Calculated properties

double perovskite Ba2MnWO6 (Fm-3m) by SevenNet-l3i5 (machine-learned potential) (remark: not the ground state) -> volume 14.5 Å³/atom
cubic BiInCs2I6 (Fm-3m, #225), (111) biaxial strain, ε = -1.5% by DFT-PBEsol -> volume 46.9 Å³/atom
C4H7BrINS2 (Cc) by rVV10 -> volume 13.9 Å³/atom [measured: volume 14.56 Å³/atom (293 K, diffraction)]
wurtzite GaP (P63mc, #186), pressure: 4 GPa by DFT-PBEsol -> volume 19.2 Å³/atom [measured: GaP (F-43m) at ambient pressure: volume 20.24 Å³/atom (diffraction)]
monoclinic ordered K0.4Na0.6Br (C2/m, #12) by PET-MAD-S 1.6+D3(BJ) (machine-learned potential) -> volume 29.9 Å³/atom
monoclinic InHgCuTe3 (Cm, #8) by DFT-r2SCAN -> volume 32.0 Å³/atom
tetragonal AlNaTe2 (I-42d, #122) by PET-OMat-S (machine-learned potential) (remark: doubtful: it relaxed to a cell whose proportions differ from the given one's by over 8%) -> volume 35.0 Å³/atom
rhombohedral PtFe (R-3m, #166) by DFT-PBEsol -> volume 13.5 Å³/atom [measured: PtFe (P4/mmm): volume 13.70 Å³/atom (diffraction)]
Au4AgCuAl2 (R-3m) by PET-OMat-S (machine-learned potential) -> volume 16.3 Å³/atom
trigonal Sn4MoC5 (P3m1, #156) by DFT-PBEsol -> volume 15.3 Å³/atom
rhombohedral NbTlBa2O6 (R-3, #148) by DFT-r2SCAN -> volume 15.0 Å³/atom
monoclinic NiRu3W2 (Cm, #8) by MACE-MPA-0 (machine-learned potential) -> volume 14.3 Å³/atom